Cd3BeTe4 [P-43m], start: HSE06 by G0W0@HSE06 with spin-orbit coupling → calculated E_gap 2.27 eV
Zn16IrSi15O48 [P1] by r2SCAN → V/N 11.2 Å³ per atom
Nb8Re [I4/mmm] by r2SCAN → modulus of rigidity 30 GPa, Young's modulus (Y) 86 GPa
LaAsTe [Pnma] by r2SCAN → V/N 28.9 Å³ per atom [experiment: volume = 28.05 Å³/atom (153 K, diffraction)]
orthorhombic zinc germanium nitride by HSE06 → enthalpy of formation -0.26 eV per atom
CdSn2As2(01-18) [R-3m] by r2SCAN+rVV10 → surface energy 0.62 J/m²
K6OI4 [R-3c] by r2SCAN → ρ 2.96 g/cm³, energy above the convex hull of competing phases 7 meV per atom, E_coh 2.76 eV per atom
Ti4C2ON(01-18) [R-3m] by RPBE → RPBE molecular adsorption energy of N2 -0.23 eV